Simulation summary

r2SCAN predicts that BiNbO₄ [C2/c, monoclinic] (+2% biaxial strain in the (001) plane) has a volume of 13.5 Å³ per atom. When unstrained BiNbO4 (P-1) is measured, the volume is 13.55 Å³/atom (diffraction).